Simulation summary

Experiment gives CClN (Pmmn) a volume of 21.63 Å³/atom (diffraction). Calculations on rhombohedral CClN in R3m, #160 with HSE06+D3 yield an atomic volume of 21.3 Å³/atom.
With EAM (force field), we obtain for TiAu4 in Pnma (-0.75% biaxial strain in the (001) plane) an atomic volume of 17.4 Å³/atom.
With SevenNet-0 (machine-learned potential), we obtain for YTeF in P63/mmc (+1.2% uniaxial strain along [11-20]) an atomic volume of 24.9 Å³/atom.
Calculations on monoclinic VSnPtTe6 in Cm, #8 with DFT-PBEsol yield an atomic volume of 26.6 Å³/atom.
Measurements on CH6N4O4 (P21/c) find a volume of 9.09 Å³/atom (296 K, diffraction). With HSE06+D3, we obtain for monoclinic CH6N4O4 in P2_1/c, #14 an atomic volume of 8.8 Å³/atom.
In experiments on SnNb2O6 (C2/c), the volume is 12.87 Å³/atom (diffraction). With DFT-PBEsol, we obtain for SnNb2O6 in C2/c an atomic volume of 12.9 Å³/atom.
Calculations on tetragonal CsRbNbCl4Br2 in I-4m2, #119 (uniaxially strained by +3% along [001]) with DFT-PBEsol yield an atomic volume of 30.3 Å³/atom.
In the lab, unstrained PdGe (Pnma) shows a volume of 15.75 Å³/atom (diffraction). Calculations on orthorhombic PdGe ((001) plane strained biaxially by -1.2%) with DFT-PBEsol yield an atomic volume of 15.7 Å³/atom.
As measured, PdSe2 (Pbca) has a volume of 21.20 Å³/atom (diffraction). Calculations on 1T-PdSe2 with r2SCAN+rVV10 yield an atomic volume of 19.9 Å³/atom.
With CHGNet 0.3.0 (machine-learned potential), we obtain for orthorhombic ordered MgTe0.2Se0.8 in Immm, #71 an atomic volume of 22.0 Å³/atom.
Calculations on rhombohedral Mg2RhAl3 in R-3m, #166 (under 10 GPa pressure) with BLYP yield an atomic volume of 15.8 Å³/atom.
Calculations on trigonal MgCd3Zn2Se6 in P3m1, #156 with WC yield an atomic volume of 25.8 Å³/atom.
With PET-OMAD-S (machine-learned potential), we obtain for MgHg2Be2Te5 in R3m an atomic volume of 29.1 Å³/atom.
With PET-OMat-S (machine-learned potential), we obtain for orthorhombic Fe14CoCd in Cmmm, #65 an atomic volume of 12.1 Å³/atom.
With PET-OMAD-S (machine-learned potential), we obtain for orthorhombic MgHg2Zn3Te6 in Pmm2, #25 (under 2 GPa pressure) an atomic volume of 29.7 Å³/atom.
When unstrained V2O3 (R-3c) is measured, the volume is 9.91 Å³/atom (diffraction). Calculations on corundum-type V2O3 in R-3c (+1% uniaxial strain along [11-20]) with DFT-r2SCAN yield an atomic volume of 10.1 Å³/atom.
With PET-MAD-S 1.6 (machine-learned potential), we obtain for TiNiGe in P-62m (-0.8% biaxial strain in the (10-10) plane) an atomic volume of 13.6 Å³/atom.
With EAM (force field), we obtain for monoclinic Pt2NiAgAl8 in P2/m, #10 an atomic volume of 15.3 Å³/atom.
Calculations on orthorhombic Cr2Ir in Cmcm, #63 ((001) plane strained biaxially by +1.5%) with DFT-r2SCAN yield an atomic volume of 12.7 Å³/atom.
With DFT (LDA), we obtain for hexagonal Hf4GaGeC2 in P-6m2, #187 an atomic volume of 15.4 Å³/atom.
Calculations on BaZn3Si in P4/nmm with SevenNet-0 (machine-learned potential) (remark: doubtful: it relaxed to a cell whose proportions differ from the given one's by over 8%) yield an atomic volume of 22.0 Å³/atom.
With EAM (force field), we obtain for tetragonal Co4Pt5Cu in P4/mmm, #123 ((001) plane strained biaxially by +2%) an atomic volume of 12.9 Å³/atom.
With DFT-PBEsol, we obtain for trigonal TaMoSi2C4 in P3m1, #156 an atomic volume of 11.7 Å³/atom.
With DFT-r2SCAN, we obtain for Mn2NiZnC in P4/mmm (spins parallel) (remark: doubtful) an atomic volume of 11.9 Å³/atom.
Calculations on Pt2Ge2TeSe in P21 with DFT-r2SCAN yield an atomic volume of 19.7 Å³/atom.
Calculations on orthorhombic DyTiFe11C in Imm2, #44 with DFT-PBE yield an atomic volume of 12.4 Å³/atom.
Experiment gives unstrained MnPd (Pm-3m) a volume of 15.63 Å³/atom (diffraction). Calculations on B2 MnPd ((111) plane strained biaxially by -2%) with SevenNet-l3i5 (machine-learned potential) (remark: not the ground state) yield an atomic volume of 15.0 Å³/atom.
With HISS, we obtain for monoclinic RhCu4Al5 in C2/m, #12 ((010) plane strained biaxially by +3%) an atomic volume of 14.6 Å³/atom.
With PET-OMat-S (machine-learned potential), we obtain for cubic MgZrPdHg in F-43m, #216 an atomic volume of 19.2 Å³/atom.
With DFT-PBEsol, we obtain for TaMoAuAl5 in Pmm2 (-0.5% biaxial strain in the (100) plane) an atomic volume of 15.3 Å³/atom.
Calculations on orthorhombic ordered In0.5Ga1.5AsBi in Pmm2, #25 with PET-OMat-S (machine-learned potential) yield an atomic volume of 30.0 Å³/atom.
Calculations on trigonal ordered HfS1.2Te0.8 in P3m1, #156 with r2SCAN+D3(BJ) yield an atomic volume of 25.5 Å³/atom.